First-principles data

Q: What does PBE give for PbZn2PSb (P4mm, no. 99)?
A: The volume is 26.0 Å³ per atom.

Task: estimate the LDA result for BaCaZr2O6 (P4/mmm, no. 123).
Answer: volume 13.7 Å³ per atom

Q: What does SevenNet-0+D3(BJ) (machine-learned potential) give for β-Ga2O3 (+3% uniaxial strain along [010])?
A: The volume is 10.9 Å³ per atom.
Experimentally, unstrained Ga2O3 (C2/m) has a volume of 10.44 Å³/atom (273 K, diffraction).

Q: What does MEAM (force field) give for MnFe3 (Cmmm, no. 65)?
A: The volume is 11.9 Å³ per atom.

Task: estimate the MACE-MPA-0 (machine-learned potential) result for La2FeCoO6 (P-1, no. 2) (+1.5% uniaxial strain along [100]).
Answer: volume 12.4 Å³ per atom

Task: estimate the optB88-vdW result for YLuF6 (P2/m, no. 10).
Answer: volume 14.1 Å³ per atom

Task: estimate the r2SCAN result for C14 HfAl2 (+3% biaxial strain in the (0001) plane).
Answer: volume 17.8 Å³ per atom

Task: estimate the PBE+D3(BJ) result for Sb2GaPAs2 (Imm2, no. 44).
Answer: volume 26.9 Å³ per atom